compound	symmetry	case	expt.	functional	remark	result
SrGaSnH	P3m1	-	-	PBE	-	frequency of the lowest Γ-point optical mode (negative values denote imaginary frequencies) 96.53 cm^-1
La2CrAlO6	R-3	-	-	PET-OMat-S (machine-learned potential)	without LO-TO splitting	highest-frequency Γ mode without LO–TO splitting 711 cm^-1
AgCu2In	F-43m	at 2 GPa	-	PBE	-	volume 15.8 Å^3/atom
HfSiO4 (hafnium silicate)	Cmmm	-1.5% uniaxial strain along [001]	unstrained HfSiO4 (amorphous): band gap 6.0 eV	PBE	-	theoretical band gap 1.78 eV
CuSnO2	-	nanosheet	-	r2SCAN	doubtful	work function 5.28 eV
cubic barium titanate	-	-	-	PBE	-	frequency of the lowest Γ-point optical mode (negative values denote imaginary frequencies) -268.2 cm^-1
Hg3Sb	Pmmm	-	-	PET-OMat-S (machine-learned potential)	-	frequency of the lowest Γ-point optical mode (negative values denote imaginary frequencies) 16.18 cm^-1
ZrCuSi2	P4/nmm	-3% biaxial strain in the (001) plane, other dimensions held	-	PBEsol	-	average DOS within approximately ±0.2 eV of the Fermi level 0.368 states/eV per atom; total energy per atom referenced to zero strain 32.55 meV per atom; average in-plane normal stress (+ tensile, − compressive) -12.33 GPa
PbSiP2	P3m1	at 2 GPa	-	LDA	-	frequency of the lowest Γ-point optical mode (negative values denote imaginary frequencies) 47.49 cm^-1
α-SnSe	Pnma	-	band gap 0.98 eV (orthorhombic layered, 80 K, optical absorption)	LDA	doubtful: the k-points may have missed a band edge, or a crossing of bands	theoretical band gap 0.45 eV
InGaAlSb3	Imm2	-	-	PBEsol	-	theoretical band gap 0.19 eV
Rb4MgFe3F12	C222	-	-	PBE+U	-	E_form -2.98 eV per atom
GaInAl2O6	P-3m1	-	-	PBEsol	without LO-TO splitting	highest-frequency Γ mode without LO–TO splitting 744 cm^-1
In3Al2GaP3As3	Cm	-	-	PET-MAD-S 1.6 (machine-learned potential)	-	E_form -0.47 eV per atom
24R-silicon carbide	R3m	+1.5% uniaxial strain along [11-20]	-	PET-OMat-S (machine-learned potential)	-	total energy per atom referenced to zero strain 3.268 meV per atom; uniaxial stress (+ tensile, − compressive) 6.521 GPa
Pd5PtGeSi2	Amm2	-	-	PET-OMat-S (machine-learned potential)	without LO-TO splitting	highest-frequency Γ mode without LO–TO splitting 375 cm^-1
TiVO4	Pmmm	-0.5% biaxial strain in the (001) plane	-	PBE	-	volume 10.3 Å^3/atom
TaNbSb2	Pc	-	-	PET-OMAD-S (machine-learned potential)	without LO-TO splitting	highest-frequency Γ mode without LO–TO splitting 255 cm^-1
Ga2Al2P3As	Amm2	+1.2% uniaxial strain along [010]	-	PBE	-	εs 12.2
MoW2NbC4	Pmm2	at 5 GPa	-	r2SCAN+rVV10	-	average DOS within approximately ±0.2 eV of the Fermi level 0.338 states/eV per atom
WMoRu6	P-6m2	+1% biaxial strain in the (0001) plane	-	r2SCAN+SOC	-	theoretical band gap 0.00 eV
Bi2Pd	I4/mmm	+1.2% biaxial strain in the (001) plane	-	LDA	-	frequency of the lowest Γ-point optical mode (negative values denote imaginary frequencies) 46.76 cm^-1
Ag2In2PF	P4mm	at 10 GPa	-	LDA	-	lattice constant a 3.935 angstrom; cell parameter along the c axis 6.351 angstrom; D_calc 8.363 g/cm³; mean NN distance 2.415 angstrom
SnGe2N4	Imma	+1% biaxial strain in the (001) plane	-	LDA	-	theoretical band gap 0.70 eV